Crystal & Space group & observed & Theory & Remark & Result \\
\hline
tetragonal Eu1 Pd2 Si2 & I4/mmm & a = 4.16 Å (50 K) & PBE & - & unit-cell parameter a 4.237 angstrom; lattice parameter c 10.017 angstrom \\
trigonal As2 Mn2 Zn1 & P$\bar{3}$m1 & - & optB86b-vdW & in its own antiferromagnetic order & magnetization M 0.00 μB/atom \\
ScCl3 & R-3 & volume 26.11 Å³/atom (293 K, diffraction) & r²SCAN+rVV10 & - & volume per atom 25.6 Å^3/atom \\
inverse spinel NiFe$_{2}$O$_{4}$ & Imma & NiFe2O4 (spinel, Fd-3m): saturation moment per atom 0.329 μB (low temperature) & PBE & - & magnetization M 0.28 μB/atom \\